| Formula | Symmetry | Case | Theory | Remark | Result | observed |
|---|---|---|---|---|---|---|
| SrBaTi2O6 | Fm-3m | - | PW91 | - | formation energy per atom -3.4 eV atom⁻¹ | - |
| PbSiGe | Cm | - | r2SCAN+SOC | doubtful: it includes the strain energy of another functional's geometry | formation energy per atom 0.2 eV atom⁻¹ | - |
| InP | P6_3/mmc | - | GGA-PBE | - | volume per atom 22 Å³/atom | InP (F-43m): volume = 25.41 Å³/atom (diffraction) |
| CoNi3Si4 | Pm | +3% uniaxial strain along [010] | GGA-PBEsol | - | density of states within about 0.2 eV of the Fermi energy 0.295 states/eV per atom | - |